At the MS-PBEl level, Ba2MgS2Br2 in No. 139 (+1.2% biaxial strain in the (001) plane) shows a cell volume per atom of 30.8 Å³/atom.
At the DFT (r2SCAN) level, K2AuI3Br2 in No. 2 shows a cell volume per atom of 38.8 Å³/atom.
According to GFN1-xTB (tight binding), titanium vanadium nitride (TiVN2) in No. 166 (-0.75% biaxial strain in the (0001) plane) has a cell volume per atom of 8.2 Å³/atom.
According to PET-OMat-S (machine-learned potential), nickel oxide (NiO) in No. 166 (+0.75% uniaxial strain along [1-100]) has a cell volume per atom of 9.5 Å³/atom. As measured, unstrained NiO (Fm-3m) has a volume of 9.11 Å³/atom (diffraction).